[PET-OMAD-S (machine-learned potential)] ordered In0.25Ga0.25Al0.5N (Pmm2): average volume per atom = 12 Å³ per atom
[SevenNet-l3i5 (machine-learned potential)] TaZrCSi (R3m): average volume per atom = 15 Å³ per atom
[PBEsol] ordered Ta0.5Nb0.5N (P-6m2), under uniaxial strain of +4.5% in the [11-20] direction: average volume per atom = 11 Å³ per atom
[PBEsol] GaB5P3As3 (P3m1), under uniaxial strain of +1.5% in the [0001] direction: average volume per atom = 14 Å³ per atom
[LDA] NaCl-type lanthanum monosulfide: average volume per atom = 24 Å³ per atom; vs experiment: volume = 24.24 Å³/atom (diffraction)
[PBE] PtCrAs (P-62m): average volume per atom = 16 Å³ per atom
[PET-OMat-S (machine-learned potential)] MoSiC2 (P63mc), -1% biaxial strain in the (10-10) plane: average volume per atom = 11 Å³ per atom
[rVV10] Pb2Ge2Se2TeS (Pm): average volume per atom = 29 Å³ per atom
[MACE-MPA-0 (machine-learned potential)] Zr2SiPb (Pmn21), -2% uniaxial strain along [010]: average volume per atom = 21 Å³ per atom
[PET-OMat-S (machine-learned potential)] BaSrHf2O6 (P4/mmm), +2.4% uniaxial strain along [110]: average volume per atom = 15 Å³ per atom
[LDA] AlCd (R-3m): average volume per atom = 19 Å³ per atom
[PET-OMat-S (machine-learned potential)] WTeO6 (R-3), +2% biaxial strain in the (0001) plane: average volume per atom = 13 Å³ per atom
[rev-vdW-DF2] ScGe2SbTe5 (P3m1), under uniaxial strain of -0.5% in the [11-20] direction: average volume per atom = 29 Å³ per atom
[PBEsol] SnCaS3 (P4mm): average volume per atom = 26 Å³ per atom
[PBEsol] W2CrCN2 (Amm2), under uniaxial strain of +1% in the [100] direction: average volume per atom = 10 Å³ per atom
[LDA] ZrCl4 (zirconium tetrachloride) (P2/c): average volume per atom = 25 Å³ per atom; vs experiment: volume = 27.82 Å³/atom (diffraction)
[PBE+U] Sr3VO4F (I4/mcm): average volume per atom = 15 Å³ per atom
[PBEsol] Ga4NPAs2 (P-42m): average volume per atom = 19 Å³ per atom
[PBEsol] ordered W0.5Mo0.5O3 (P4mm), under uniaxial strain of +1.6% in the [100] direction: average volume per atom = 14 Å³ per atom
[PBEsol] B20 NiSi (P213): average volume per atom = 11 Å³ per atom; vs experiment: NiSi (Pnma): volume = 12.10 Å³/atom (diffraction)
[PBE+D3(BJ)] SrIBr (strontium bromide iodide) (P4/nmm), P = 0.5 GPa: average volume per atom = 37 Å³ per atom
[PBEsol] stannite CZTS, under uniaxial strain of +0.8% in the [001] direction: average volume per atom = 20 Å³ per atom; vs experiment: unstrained Cu2ZnSnS4 (I-4): volume = 20.02 Å³/atom (293 K, diffraction)
[non-SCC DFTB (tight binding)] alpha-quartz SiO2 (P3221): average volume per atom = 12 Å³ per atom; vs experiment: volume = 12.55 Å³/atom (diffraction)
[PBEsol] ordered GeSe0.4Te0.6 (R-3m), P = 1.5 GPa: average volume per atom = 23 Å³ per atom